Task: estimate the HSE06 result for Ba2SnTiO6 [Fm-3m, No. 225].
Answer: lattice constant a 8.098 Å, density 6.719 g/cm³, mean distance to the nearest neighbour 2.162 Å, shortest distance from Sn to its first shell of neighbours 2.074 Å and longest distance from Sn to its first shell of neighbours 2.074 Å

Q: What does optB86b-vdW give for TiRuPt2Si5 [P3m1] (+1.5% uniaxial strain along [0001])?
A: The density of states within about 0.2 eV of the Fermi level is 0.363 states/eV per atom.

Q: What does PBEsol give for BaRh3Zn2 [P6/mmm, No. 191] ((0001) biaxial strain, ε = -3.6%)?
A: The energy relative to the unstrained cell is 35.33 meV/atom and the mean in-plane stress, positive in tension is -9.124 GPa.

Task: estimate the GAM result for LaAlWO6 [P312].
Answer: mean electron effective mass 1.50 m_e

Q: What does HISS give for La3Si2C2 [I4/mmm, No. 139]?
A: The density of states within about 0.2 eV of the Fermi level is 0.535 states/eV per atom.

Q: What does r2SCAN give for Ti2Ta2Nb2C3 [C2/m, No. 12]?
A: The volume is 13.7 Å³/atom.

Q: What does GFN1-xTB (tight binding) give for Ag4Cl2IBr [I-4, No. 82]?
A: The computed band gap is 2.66 eV.

Q: What does r2SCAN give for CuNiO2 [Pmmm, No. 47]?
A: The density of states within about 0.4 eV of the Fermi level is 0.496 states/eV per atom.

Task: estimate the r2SCAN-L result for Sc2Pd2Pb [P4/mbm, No. 127] (+3% (110) biaxial strain, out-of-plane dimension fixed).
Answer: density of states within about 0.2 eV of the Fermi level 0.559 states/eV per atom

Q: What does r2SCAN+D3(BJ) give for C4N5Se3 [P-1, No. 2]?
A: The lattice constant a is 4.274 Å, the lattice constant b is 8.577 Å, the lattice constant c is 10.14 Å, the density is 3.366 g/cm³, the mean distance to the nearest neighbour is 1.475 Å and the shortest distance from C to its first shell of neighbours is 1.317 Å.

Task: estimate the HSE06+D3 result for I2Br [C2] (+0.5% uniaxial strain along [100]) (remark: doubtful: it relaxed to a cell whose proportions differ from the given one's by over 8%).
Answer: computed band gap 2.25 eV

Q: What does EAM (force field) give for TaAg8 [I4/mmm, No. 139] (remark: without LO-TO splitting)?
A: The highest zone-center phonon frequency is 153 cm-1.

Task: estimate the PET-OMat-S (machine-learned potential) result for Nb4CrCuB4 [P4/m, No. 83] (remark: without LO-TO splitting).
Answer: highest zone-center phonon frequency 709 cm-1

Q: What does PET-OMAD-S (machine-learned potential) give for α-MoB2 [P6/mmm] (-1% uniaxial strain along [1-100])?
A: The volume is 8.6 Å³/atom.
In experiments on unstrained MoB2 (P6/mmm), the volume is 8.14 Å³/atom (diffraction).

Q: What does MACE-MPA-0 (machine-learned potential) give for TlSe-type InGaSe2 (input structure in space group I4cm)?
A: The formation energy is -0.52 eV/atom.

Q: What does PBEsol+DMFT give for Ti2Ag3 [I4/mmm, No. 139] (pressure: 15 GPa)?
A: The largest lasting moment of a d shell in the paramagnet is 0.533 μB, the largest instantaneous moment of a d shell is 1.752 μB and the mass enhancement of the quasiparticles is 1.477.

Task: estimate the PBEsol result for AuInS2 [P42/m] (+1% biaxial strain in the (001) plane) (remark: doubtful: it relaxed to a cell whose proportions differ from the given one's by over 8%).
Answer: computed smallest direct gap 2.894 eV

Q: What does r2SCAN+D3(BJ) give for TaSn3S8 [P-3m1, No. 164] ((0001) biaxial strain, ε = -0.5%)?
A: The density of states within about 0.4 eV of the Fermi level is 0.166 states/eV per atom, the energy relative to the unstrained cell is 0.636 meV/atom and the mean in-plane stress, positive in tension is -0.890 GPa.

Task: estimate the HSE06 result for Hf3Ti3CoSeS [P-6, No. 174] ((0001) biaxial strain, ε = +1.6%).
Answer: computed band gap 0.00 eV

Q: What does GAM give for Ca2YFe3O8 [P4/mmm, No. 123] (remark: doubtful: it includes the strain energy of another functional's geometry)?
A: The formation energy is -1.79 eV/atom.

Q: What does LDA give for HfSnPt3Se10 [P3m1, No. 156] (remark: doubtful: it includes the strain energy of another functional's geometry)?
A: The formation energy is -0.54 eV/atom.

Q: What does GFN1-xTB (tight binding) give for Ru9Al [P-6m2] (-1% biaxial strain in the (11-20) plane)?
A: The volume is 13.7 Å³/atom.

Task: estimate the r2SCAN+rVV10 result for Mg2Ge3ZnO6 [Pm, No. 6].
Answer: volume 12.9 Å³/atom

Q: What does HSE06+D3(BJ) give for C10H14O4Pt [P-1, No. 2] (pressure: 2 GPa)?
A: The computed smallest direct gap is 3.618 eV.

Task: estimate the PBEsol result for In3Al2P2N2As [Pm, No. 6] (uniaxial strain ε = +3% along [001]).
Answer: volume 19.6 Å³/atom

Task: estimate the PBEsol result for niobium digermanide [I4/mmm, No. 139] ((001) biaxial strain, ε = -1.5%).
Answer: density of states within about 0.2 eV of the Fermi level 0.294 states/eV per atom, mean Fermi velocity 7.014 10⁵ m/s, energy relative to the unstrained cell 8.502 meV/atom and mean in-plane stress, positive in tension -5.431 GPa

Task: estimate the RPA@PBEsol result for NbFe2Si [Fm-3m, No. 225] (remark: doubtful: it includes the strain energy of another functional's geometry).
Answer: formation energy -0.29 eV/atom

Q: What does HISS give for Mn3Fe2Pd2 [R3m, No. 160] (constrained to the Mn3Fe2Co2 lattice)?
A: The density of states within about 0.2 eV of the Fermi level is 0.620 states/eV per atom.

Q: What does PBEsol give for W2FeB2 [P4/mbm] (+1% uniaxial strain along [001])?
A: The mean transverse strain is -0.350 %.

Task: estimate the r2SCAN+D3(BJ) result for Mo3ReS6Te2 [Imm2, No. 44] ((010) biaxial strain, ε = +0.75%).
Answer: density of states within about 0.4 eV of the Fermi level 0.297 states/eV per atom, energy relative to the unstrained cell 1.281 meV/atom and mean in-plane stress, positive in tension 1.478 GPa

Task: estimate the r2SCAN+SOC result for LaCuZnGe2 [I-4m2, No. 119] (constrained to the SrCuZnGe2 lattice).
Answer: computed band gap 0.00 eV

Q: What does r2SCAN+rVV10 give for C2H8N6NiS2 [P2_1/c, No. 14]?
A: The computed band gap is 1.78 eV.